Calculated properties

Ruddlesden-Popper Sr2SnO4 (space group I4/mmm, No. 139)
functional: vdW-DF-C09
formation energy: -2.65 eV per atom

Ti2C (space group P-3m1, No. 164), with the lattice vectors of Zr2C
functional: HSE06 hybrid DFT
density of states within about 0.2 eV of the Fermi level: 0.625 states/eV per atom
mean Fermi velocity: 3.046 10⁵ m/s

Ru5CoNi2 (space group I4/mmm, No. 139)
functional: DFT (PBEsol)
magnetic moment: 0.22 μB per atom

Sn2GeS3 (space group C2/c)
functional: r2SCAN meta-GGA
volume: 23.2 Å³ per atom

MnPb4 (space group Fmmm, No. 69), under biaxial strain of +1% in the (001) plane
functional: DFT (PBEsol)
remark: not the ground state
magnetic moment: 0.00 μB per atom

ZnTe (space group P6422, No. 181), under biaxial strain of -2.4% in the (11-20) plane
functional: WC
computed smallest direct gap: 0.539 eV
expt.: unstrained ZnTe (F-43m): band gap = 2.3 eV (bulk)

C18H4F4N4S4 (space group P-1, No. 2), at 3 gigapascals
functional: r2SCAN+rVV10
computed band gap: 0.96 eV

CuGaOSe (space group P3m1, No. 156), at 10 gigapascals
functional: r2SCAN meta-GGA
computed band gap: 0.00 eV

Mg2Y6N (space group Fm-3m, No. 225), under biaxial strain of -1.6% in the (001) plane
functional: r2SCAN+SOC
density of states within about 0.2 eV of the Fermi level: 0.825 states/eV per atom
energy relative to the unstrained cell: 4.726 meV/atom
mean in-plane stress, positive in tension: -1.718 GPa

C4H9NO4Se (space group Pc), at 1 GPa
functional: r2SCAN+D3(BJ)
remark: doubtful
electron effective mass: 2.83 electron masses

Ti7CoCu8 (space group Pmm2, No. 25), uniaxial [001] strain of +1.5%
functional: DFT (PBEsol)
density of states within about 0.4 eV of the Fermi level: 0.671 states/eV per atom
energy relative to the unstrained cell: 0.829 meV/atom
uniaxial stress, positive in tension: 1.406 GPa

Ag4Al5 (space group P-1, No. 2)
functional: HSE06 hybrid DFT
density of states within about 0.2 eV of the Fermi level: 0.257 states/eV per atom

Sr2Mg2SiGe (space group Ima2, No. 46)
functional: r2SCAN meta-GGA
formation energy: -0.56 eV per atom

Rh8Ge (space group I4/mmm, No. 139)
functional: HSE06 hybrid DFT
formation energy: -0.11 eV per atom

ScSbSeTe2 (space group R3m, No. 160)
functional: rVV10
volume: 30.0 Å³ per atom

TiVO4 (space group Pmc21), +1.5% biaxial strain in the (001) plane
functional: DFT (PBEsol)
lattice constant a: 3.837 Å
lattice constant b: 8.844 Å
lattice constant c: 5.791 Å
density: 2.751 g/cm³
mean distance to the nearest neighbour: 1.825 Å
shortest distance from V to its first shell of neighbours: 1.755 Å

V (space group Fm-3m, No. 225)
functional: EAM (force field)
volume: 15.4 Å³ per atom
expt.: V (Im-3m): volume = 13.83 Å³/atom (diffraction)

TiRe2S4Se2 (space group P3m1, No. 156)
functional: rev-vdW-DF2
density of states within about 0.2 eV of the Fermi level: 0.641 states/eV per atom

MgCuInTe3 (space group Cm, No. 8)
functional: HSE06 hybrid DFT
formation energy: -0.61 eV per atom

TiNbCo3Al3 (space group Pmm2, No. 25), with the lattice vectors of TiNbRu3Al3
functional: DFT (PBEsol)
magnetic moment: 0.09 μB per atom

HfWO5 (space group Pm, No. 6)
functional: HSE06@PBE
computed band gap: 3.21 eV

Ce2FeNiN (space group P4/mmm, No. 123)
functional: MACE-MPA-0 (machine-learned potential)
remark: without LO-TO splitting
highest zone-center phonon: 688 cm⁻¹

ZnSn2O5 (space group C2/c, No. 15)
functional: G0W0+BSE
refractive index at 589 nm with excitons: 2.025

BiInCl6 (space group R-3, No. 148)
functional: r2SCAN meta-GGA
formation energy: -1.21 eV per atom

MnPt2Ni8 (space group C2/m, No. 12)
functional: DFT (PBEsol)
magnetic moment: 0.78 μB per atom

RhCo2Ru2Al5 (space group P4/mmm)
functional: DFT (PBEsol)
bulk modulus: 206 GPa

beta-TaNO (space group P21/c, No. 14), at 5 gigapascals
functional: HSE06 hybrid DFT
electron effective mass: 0.82 electron masses

Zr3TaSb2As2 (space group P-6m2, No. 187)
functional: SevenNet-0 (machine-learned potential)
bulk modulus: 99 GPa

In2AlAs3 (space group P-3m1, No. 164)
functional: DFT (PBEsol)
volume: 21.1 Å³ per atom

Al4GaN5 (space group I-4, No. 82)
functional: PET-MAD-S 1.6 (machine-learned potential)
remark: without LO-TO splitting
highest zone-center phonon: 728 cm⁻¹

CdSc2Zr (space group P4/mmm, No. 123), under biaxial strain of +2.25% in the (001) plane
functional: PET-OMat-S (machine-learned potential)
energy relative to the unstrained cell: 5.525 meV/atom
mean in-plane stress, positive in tension: 1.900 GPa

In4AlP4Sb (space group Imm2, No. 44), +3% equibiaxial strain in (001), other strain components zero
functional: r2SCAN meta-GGA
median energy of the optical transitions: 3.995 eV
energy relative to the unstrained cell: 20.31 meV/atom
mean in-plane stress, positive in tension: 3.896 GPa